TiPdGe (P-6m2, No. 187)
functional: DFT-r2SCAN
volume per atom: 15 A^3/atom
experiment: TiPdGe (P-62m): volume = 15.52 Å³/atom (293 K, diffraction)